{"compound": "Cd4 Hg2 S1 Se5", "space_group": "P3m1", "method": "PET-OMat-S (machine-learned potential)", "volume per atom [Å^3/atom]": 30}
{"compound": "Pt1 Rh1 W6", "space_group": "P4/mmm", "system": "+2% biaxial strain in the (001) plane", "method": "DFT-r2SCAN", "volume per atom [Å^3/atom]": 16}
{"compound": "Cu1 Li1 Na2 S2", "space_group": "P-6m2", "method": "AM05", "volume per atom [Å^3/atom]": 18}
{"compound": "tetragonal barium metatitanate", "system": "-1.5% uniaxial strain along [001]", "method": "rigid-ion Morse (force field)", "remark": "doubtful", "volume per atom [Å^3/atom]": 13, "expt.": "unstrained BaTiO3 (P4mm): volume 12.86 Å³/atom (diffraction)"}
{"compound": "Ge6SSe2Te3", "space_group": "C2/m", "system": "at 3 GPa", "method": "PET-OMat-S (machine-learned potential)", "volume per atom [Å^3/atom]": 23}
{"compound": "Au1 In1 O2", "space_group": "P63/mmc", "system": "+2.4% uniaxial strain along [11-20]", "method": "DFT-PBEsol", "volume per atom [Å^3/atom]": 15}
{"compound": "O1 Sn6", "space_group": "P-31m", "method": "GFN1-xTB (tight binding)", "volume per atom [Å^3/atom]": 18}
{"compound": "Ge3 V1", "space_group": "Pm-3n", "system": "-1.5% uniaxial strain along [111]", "method": "DFT-PBEsol", "volume per atom [Å^3/atom]": 16}
{"compound": "trigonal Te", "space_group": "P3121", "system": "-0.75% uniaxial strain along [11-20]", "method": "PET-OMAD-S (machine-learned potential)", "volume per atom [Å^3/atom]": 32, "expt.": "unstrained Te (P3221): volume 33.77 Å³/atom (diffraction)"}
{"compound": "ordered Mg0.5Cd0.5Al2O4", "space_group": "F-43m", "system": "-3% biaxial strain in the (001) plane", "method": "DFT-PBE", "volume per atom [Å^3/atom]": 10}
{"compound": "Se1 Te1 W1", "space_group": "P63mc", "method": "r²SCAN+D3(BJ)", "volume per atom [Å^3/atom]": 23}
{"compound": "ordered Ga0.5Al0.5N", "space_group": "R3m", "system": "R3m order with 50% unlike pairs", "method": "DFT-r2SCAN", "volume per atom [Å^3/atom]": 11}
{"compound": "Ba1 Ca1 Fe1 H6", "space_group": "F-43m", "method": "DFT-r2SCAN", "volume per atom [Å^3/atom]": 12}
{"compound": "NbWMo2S8", "space_group": "P3m1", "system": "-0.75% uniaxial strain along [1-100]", "method": "PBE+D3(BJ)", "volume per atom [Å^3/atom]": 18}
{"compound": "Ga2AlAs3", "space_group": "P3m1", "method": "DFT-r2SCAN", "volume per atom [Å^3/atom]": 23}
{"compound": "NaHTa2O6", "space_group": "R3", "method": "DFT-PBE", "volume per atom [Å^3/atom]": 13}